[SevenNet-l3i5 (machine-learned potential)] rhombohedral InGaO₃ (R32) (remark: without LO-TO splitting): highest zone-center phonon = 605 cm-1
[PBEsol] alpha-GaN, +0.5% (0001) biaxial strain (remark: without LO-TO splitting): highest zone-center phonon = 673 cm-1 [lab value: unstrained GaN (P63mc): highest zone-centre phonon = 692 cm⁻¹ (300 K, inelastic x-ray scattering)]
[PBE] NaCl-type HfC, uniaxially strained by -2% along [001] (remark: without LO-TO splitting): highest zone-center phonon = 497 cm-1
[PBE+D3(BJ)] orthorhombic BiSbS₂I₂ (Pmn2₁), uniaxial strain ∥ [100]: +1.5%, transverse dimensions constant (remark: without LO-TO splitting): highest zone-center phonon = 310 cm-1
[MACE-MPA-0 (machine-learned potential)] zinc-blende InSb (remark: without LO-TO splitting): highest zone-center phonon = 171 cm-1 [lab value: highest zone-centre phonon = 180 cm⁻¹ (zinc blende, Raman spectroscopy)]
[PET-MAD-S 1.6 (machine-learned potential)] trigonal Mo₂NbN₃ (P3̄m1) (remark: without LO-TO splitting): highest zone-center phonon = 487 cm-1
[SevenNet-0 (machine-learned potential)] monoclinic PtAuNi₂Si₄ (Pm) (remark: without LO-TO splitting): highest zone-center phonon = 377 cm-1
[r²SCAN] HYO2 (Pmn21) (remark: without LO-TO splitting): highest zone-center phonon = 3092 cm-1
[PET-OMat-S (machine-learned potential)] monoclinic In₂Ga₂P₃Bi (Cm) (remark: without LO-TO splitting): highest zone-center phonon = 327 cm-1
[PBEsol] rhombohedral ordered Sn₀.₅Si₀.₅C (R3m) (remark: without LO-TO splitting): highest zone-center phonon = 806 cm-1
[PBEsol] monoclinic Sc₂NbSbO₈ (Cm) (remark: without LO-TO splitting): highest zone-center phonon = 854 cm-1
[LDA] galena (PbS), uniaxially strained by +1.5% along [001] (remark: without LO-TO splitting): highest zone-center phonon = 89 cm-1 [lab value: unstrained PbS (Fm-3m): highest zone-centre phonon = 65.04 cm⁻¹ (300 K, zone-centre TO phonon)]